Computed values

According to PBEsol, rhombohedral CsCl3 (R-3m) has a lowest optical phonon at the zone centre (negative if imaginary) of 39.71 cm⁻¹, a mean electronic relative permittivity of 2.421, a long-wavelength refractive index (mean over directions) of 1.556 and a birefringence (extraordinary less ordinary index) of 0.452. According to r²SCAN, MgSiN2 (Cm) has a mean distance from the Si site to its 4 nearest neighbours of 1.773 Å. According to MACE-MPA-0 (machine-learned potential), rhombohedral PbLa2BaO6 (R-3) has a lowest optical phonon at the zone centre (negative if imaginary) of 73.10 cm⁻¹. According to LDA, triclinic C4H12P10S8 (P-1) (external pressure of 2 GPa) has a computed band gap of 0.61 eV. At the LDA level, trigonal TaZrTiSe6 (P3m1) (biaxially strained by +3% in the (0001) plane, cell otherwise fixed) shows a density of states within about 0.2 eV of the Fermi level of 0.466 states/eV per atom. At the rMS-RPBEl level, Nb3Ir (Pm-3n) (+2.4% biaxial strain in the (111) plane, other dimensions held) shows a density of states within about 0.2 eV of the Fermi level of 0.640 states/eV per atom, an energy relative to the unstrained cell of 28.11 meV/atom and a mean in-plane stress, positive in tension of 11.05 GPa. At the PBEsol level, 3C-SiC (biaxially strained by +2% in the (111) plane, cell otherwise fixed) (remark: without LO-TO splitting) shows a highest zone-center phonon frequency of 771 cm⁻¹. In the lab, unstrained SiC (3C (zinc blende), F-43m) shows a highest zone-centre phonon of 797.5 cm⁻¹ (292 K, FTIR reflectance). According to PBEsol, orthorhombic CuPt2Pd2 (Cmcm) has a density of states within about 0.2 eV of the Fermi level of 1.524 states/eV per atom, a shear modulus (Hill average) of 63.96 GPa, a Young's modulus (Hill average) of 175.7 GPa, a Poisson's ratio (Hill average) of 0.373, a longitudinal speed of sound in a polycrystal of 4.485 km/s and a transverse speed of sound in a polycrystal of 2.018 km/s. According to rVV10, Sn2ZnS3 (I4/mmm) has a formation energy of -0.57 eV per atom. According to MEAM (force field), A15 Mo3Pt (Pm-3n) has a volume of 14.6 Å³ per atom. As measured, Mo3Pt (Pm-3n) has a volume of 15.50 Å³/atom (diffraction). At the r²SCAN level, trigonal ScYCs2Se4 (P-3m1) (using the Cs2YScS4 cell parameters) shows a shear modulus (Hill average) of 31.56 GPa, a Young's modulus (Hill average) of 81.49 GPa, an elastic constant C11 of 93.90 GPa, an elastic constant C12 of 44.56 GPa and an elastic constant C13 of 47.85 GPa. According to SevenNet-0 (machine-learned potential), CaSb2O4 (I4/mmm) has a volume of 15.2 Å³ per atom. According to PBEsol, monoclinic Al15La3Si5O37 (Cc) (remark: doubtful: the cell isn't fully relaxed) has a hole mass (harmonic mean over directions) of 7.351 m_e, a shear modulus (Hill average) of 60.86 GPa, a Young's modulus (Hill average) of 153.4 GPa, a Poisson's ratio (Hill average) of 0.260 and a longitudinal speed of sound in a polycrystal of 6.659 km/s. At the PBEsol level, tetragonal Pt3MnLa2As4 (P-4m2) (AFM, alternating (110) planes) shows a density of states within about 0.4 eV of the Fermi level of 0.447 states/eV per atom, a largest spin moment on one atom of 3.238 μB and an energy relative to the ferromagnetic start of -69.80 meV per Mn atom. At the r2SCAN+rVV10 level, trigonal Ir3Mn2Ge (P-3m1) (external pressure of 6 GPa) shows a net magnetic moment of 1.50 μB per atom. According to B1WC, rhombohedral Bi2S2Se (R3m) has a computed smallest direct gap of 1.018 eV.